| crystal | space group | case | expt. | functional | remark | result |
|---|---|---|---|---|---|---|
| BaCo2F6 | P-31m | +1.6% uniaxial strain along [11-20] | - | PBEsol | - | lowest zone-center optical phonon frequency (negative if imaginary) 73.40 1/cm |
| 2H-SiC | P63mc | +2.4% uniaxial strain along [1-100] | unstrained SiC (P63mc): volume 10.34 Å³/atom (diffraction) | LDA | - | cell volume per atom 10 Å³/atom |
| ZnCu7 | Fm-3m | - | - | WC | - | calculated bandgap 0.0 eV |
| LuTiGa | P4/nmm | - | - | MACE-MPA-0 (machine-learned potential) | doubtful: it relaxed to a cell whose proportions differ from the given one's by over 8% | Voigt–Reuss–Hill shear modulus 41.31 GPa; VRH-averaged elastic modulus E 106.3 GPa; stiffness matrix element C11 124.9 GPa; stiffness matrix element C12 78.13 GPa; stiffness matrix element C13 55.65 GPa; stiffness matrix element C33 124.1 GPa |